Computed values

1. cubic SrHfO3 (Pm-3m): DFT (PBEsol) calculated Eg (direct) 3.940 eV [lab value: SrHfO3 (Pnma): band gap 6.1 eV (film, spectroscopic ellipsometry)]